Computed values

Gd$_{2}$GeSi (space group Amm2), +0.8% biaxial strain in the (001) plane by PBEsol -> net magnetic moment μ 3.61 μ_B/atom
MnFe2Ni9 (space group Cmmm), +3% biaxial strain in the (100) plane, other dimensions held by PBEsol -> net magnetic moment μ 1.22 μ_B/atom
NbVCa$_{2}$O$_{6}$ (space group P2$_{1}$/m) by PBE+U -> net magnetic moment μ 0.00 μ_B/atom
Ni$_{2}$Co$_{3}$Fe (space group P3m1), on the lattice of FeCo3Pd2 by PBEsol -> net magnetic moment μ 1.53 μ_B/atom
Co$_{2}$TeO$_{6}$ (space group P4$_{2}$/mnm) by r²SCAN -> net magnetic moment μ 0.00 μ_B/atom
antiperovskite Co$_{4}$N, on the lattice of Mn4N by PBE -> net magnetic moment μ 1.26 μ_B/atom
V$_{4}$Rb$_{2}$O$_{9}$ (space group P4$_{2}$/m) by PBE+U -> net magnetic moment μ 0.27 μ_B/atom
Fe3Co5 (space group Amm2), -2.4% biaxial strain in the (001) plane by PBEsol (remark: doubtful) -> net magnetic moment μ 1.80 μ_B/atom
SnAg$_{2}$Mn (space group Fm$\bar{3}$m), on the lattice of MnRh2Sn by revPBE+SOC -> net magnetic moment μ 0.97 μ_B/atom
Heusler FeCo$_{2}$Si by RPBE -> net magnetic moment μ 1.37 μ_B/atom [experimental value: saturation moment per atom = 1.492 μB (L2_1 Heusler, 5 K, SQUID magnetometry)]
ZnNiCaF$_{6}$ (space group P$\bar{3}$1c) by PBE+U -> net magnetic moment μ 0.22 μ_B/atom
Mn$_{3}$O$_{4}$ (space group I4$_{1}$/amd) by PBEsol (remark: not the ground state) -> net magnetic moment μ 1.84 μ_B/atom [experimental value: saturation moment per atom = 0.264 μB (body-centred tetragonal)]
Ru$_{2}$PbSrO$_{6}$ (space group I$\bar{4}$2m) by PBEsol -> net magnetic moment μ 0.30 μ_B/atom
LiFeS2 (space group C2/m), +3% biaxial strain in the (001) plane by PBEsol -> net magnetic moment μ 0.00 μ_B/atom
natrophilite (MnNaPO$_{4}$) by PBE+U -> net magnetic moment μ 0.00 μ_B/atom
K3V3C2O12 (space group P31m) by PBE+U -> net magnetic moment μ 0.10 μ_B/atom
Sn$_{2}$Ni$_{3}$Mn$_{3}$ (space group Amm2) by vdW-DF-C09 -> net magnetic moment μ 0.86 μ_B/atom [experimental value: Ni1.5Mn1.5Sn (alloy, Fm-3m): saturation moment per atom = 1 μB (3 K, SQUID M(H) extrapolated from 7 T to zero field)]
La2RuAlO6 (space group I4/m) by r²SCAN -> net magnetic moment μ 0.10 μ_B/atom
Ta$_{4}$RuCo (space group P4/mmm) by AM05 -> net magnetic moment μ 0.04 μ_B/atom
Ni$_{3}$Co$_{3}$Cu$_{2}$ (space group P$\bar{4}$m2) by PBE -> net magnetic moment μ 0.85 μ_B/atom
MnCrSi$_{2}$ (space group Pmn2$_{1}$), on the lattice of TiMnSi2 by LDA -> net magnetic moment μ 0.66 μ_B/atom
MnFe4Pt2Pd3 (space group Pm) by r²SCAN -> net magnetic moment μ 1.85 μ_B/atom
NiPtFeMn (space group P4mm) by PBEsol -> net magnetic moment μ 1.81 μ_B/atom
CoMnEuAs$_{2}$ (space group I$\bar{4}$m2), -2.4% uniaxial strain along [110] by PBEsol -> net magnetic moment μ 1.40 μ_B/atom